{"compound": "Nb2RhTe4 (niobium rhodium telluride)", "space_group": "C2/m, #12", "method": "r²SCAN", "resistivity times mean free path along worst axis [×10⁻¹⁶ Ω m²]": 34.4}
{"compound": "Na2Al2SnS6", "space_group": "C2/m", "method": "r²SCAN", "distance to the next valence band [eV]": 0.13}
{"compound": "La2Co3Ge5 (lanthanum cobalt germanide)", "space_group": "Ibam, #72", "method": "r²SCAN", "field gradient Vzz (La) [×10²¹ V/m²]": 2.05, "field gradient's asymmetry (La)": 0.12, "quadrupole coupling size (La) [MHz]": 10.2, "highest NQR line (La) [MHz]": 2.18}
{"compound": "Co12Zn2P7 (cobalt zinc phosphide)", "space_group": "P-6, #174", "method": "r²SCAN", "plasma frequency [eV]": 1.66, "rms Fermi velocity [×10⁵ m/s]": 1.80, "resistivity times mean free path [×10⁻¹⁶ Ω m²]": 37.8, "lowest plasma frequency [eV]": 1.48, "highest plasma frequency [eV]": 1.98, "resistivity times mean free path along best axis [×10⁻¹⁶ Ω m²]": 24.4}
{"compound": "CsVPS5", "space_group": "P-1", "method": "r²SCAN+rVV10", "energy above hull [meV/atom]": 7, "cohesive energy [eV/atom]": 4.01, "density [g/cm³]": 3.03}
{"compound": "GdNiAl2", "space_group": "Cmcm", "method": "r²SCAN", "quadrupole coupling size (Ni) [MHz]": 9.47, "highest NQR line (Ni) [MHz]": 5.43, "field gradient Vzz (Al) [×10²¹ V/m²]": 2.15, "field gradient's asymmetry (Al)": 0.16, "quadrupole coupling size (Al) [MHz]": 7.64, "highest NQR line (Al) [MHz]": 2.28}
{"compound": "cubic perovskite NiCaH3", "method": "r²SCAN", "remark": "metallic, and in good metals electrons carry most of the heat", "electronic thermal conductivity by Wiedemann Franz at 300 K (PBEsol) [W/(m K)]": 280, "bulk over shear modulus": 1.67, "longitudinal sound speed [km/s]": 6.78, "transverse sound speed [km/s]": 3.92, "mean sound speed [km/s]": 4.35, "Debye temperature [K]": 632, "minimum lattice thermal conductivity [W/(m K)]": 1.9}
{"compound": "FrUSe3", "space_group": "Pm-3m", "method": "r²SCAN+rVV10", "nearest neighbours (U–Se) [Å]": 2.74, "nearest neighbours (Fr–Se) [Å]": 3.87}
{"compound": "CaRhGa2", "space_group": "Cmcm", "method": "r²SCAN", "energy of formation [eV/atom]": -0.69}
{"compound": "AgCoInF6", "space_group": "P-31c", "method": "r²SCAN+U", "electrons per atom (filled shells, Ag 4d)": 10, "band centre from the valence band top (filled shells, Ag 4d) [eV]": -0.64, "electrons per atom (filled shells, Co 3d)": 7.1, "band centre from the valence band top (filled shells, Co 3d) [eV]": -2.66, "electrons per atom (filled shells, In 5s)": 0.4, "band centre from the valence band top (filled shells, In 5s) [eV]": -6.78}
{"compound": "SrIrSi2 (strontium iridium silicide)", "space_group": "Cmcm, #63", "method": "r²SCAN", "elastic constant (C11) [GPa]": 158, "elastic constant (C12) [GPa]": 65.5, "elastic constant (C13) [GPa]": 67.7, "elastic constant (C22) [GPa]": 207, "elastic constant (C23) [GPa]": 98.8, "elastic constant (C33) [GPa]": 144}
{"compound": "K3AuGe4 (potassium gold germanide)", "space_group": "Pmmn, #59", "method": "r²SCAN", "electron density of states mass [m_e]": 1.0, "effective density of conduction states at 300 K [per cm³]": 2.7e+19, "distance to the next conduction band [eV]": 0.00, "hole mass [m_e]": 0.53, "hole density of states mass [m_e]": 2.3, "effective density of valence states at 300 K [per cm³]": 9e+19}
{"compound": "half-Heusler RuZrSb", "method": "r²SCAN", "plasma frequency [eV]": 4.12, "rms Fermi velocity [×10⁵ m/s]": 3.27, "resistivity times mean free path [×10⁻¹⁶ Ω m²]": 9.93}
{"compound": "SnSe (tin selenide)", "space_group": "I4mm, #107", "method": "r²SCAN+rVV10", "volume [Å³/atom]": 26.9, "expt.": "SnSe (Fm-3m): volume 27.27 Å³/atom (diffraction)"}
{"compound": "PbCuPuS3 (lead copper plutonium sulfide)", "space_group": "P21/m, #11", "method": "r²SCAN", "mean Bader charge (Pb) [e]": 1.12, "mean Bader charge (Cu) [e]": 0.42, "mean Bader charge (Pu) [e]": 1.77, "mean Bader charge (S) [e]": -1.11}
{"compound": "Rb2CoAuO4 (rubidium cobalt gold oxide)", "space_group": "Amm2, #38", "method": "r²SCAN+U", "net moment [μB/atom]": 0.00}
{"compound": "ordered ScIn1.5Ga1.5", "space_group": "Pmmm, #47", "method": "r²SCAN", "field gradient Vzz (Sc) [×10²¹ V/m²]": -0.27, "field gradient's asymmetry (Sc)": 0.37, "quadrupole coupling size (Sc) [MHz]": 1.45, "highest NQR line (Sc) [MHz]": 0.307}
{"compound": "TiRuRhZn intermetallic", "space_group": "P4mm, #99", "system": "99Ru Mössbauer spectroscopy", "method": "r²SCAN", "isomer shift against Ru metal (Ru) [mm/s]": -0.24, "quadrupole coupling (Ru) [mm/s]": 0.00, "field gradient Vzz (Ru) [×10²¹ V/m²]": 0.037, "field gradient's asymmetry (Ru)": 0.00}
{"compound": "YPd2Ge2 (yttrium palladium germanide)", "space_group": "P4/nmm, #129", "method": "r²SCAN", "permittivity at 633 nm (ε1)": -8.0, "permittivity at 633 nm (ε2)": 12}
{"compound": "CaAl5", "space_group": "P6/mmm", "method": "r²SCAN", "width of hyperbolic range [eV]": 0.00, "mean interband ε2 from 800 to 2500 nm": 58}
{"compound": "InRa3S4Cl", "space_group": "I4/mcm, #140", "method": "r²SCAN+rVV10", "energy above hull [meV/atom]": 0.0, "cohesive energy [eV/atom]": 4.44, "density [g/cm³]": 5.93, "formation energy with spin-orbit coupling [eV/atom]": -2.074}
{"compound": "Al2HgGeI8", "space_group": "C2/m, #12", "method": "r²SCAN+rVV10", "electrons per atom (filled shells, I 5p)": 5.2, "band centre from the valence band top (filled shells, I 5p) [eV]": -2.20}
{"compound": "La2PuS5 (lanthanum plutonium sulfide)", "space_group": "Pnma, #62", "method": "r²SCAN", "sizes of spin moments (with spin-orbit coupling, Pu) [μB]": 3.81, "net spin moment (with spin-orbit coupling) [μB per formula unit]": 3.86}
{"compound": "C13H12AlCl3N2", "space_group": "P-1, #2", "method": "r²SCAN+rVV10", "field gradient Vzz (Al) [×10²¹ V/m²]": -1.23, "field gradient's asymmetry (Al)": 0.81, "quadrupole coupling size (Al) [MHz]": 4.35, "highest NQR line (Al) [MHz]": 1.19}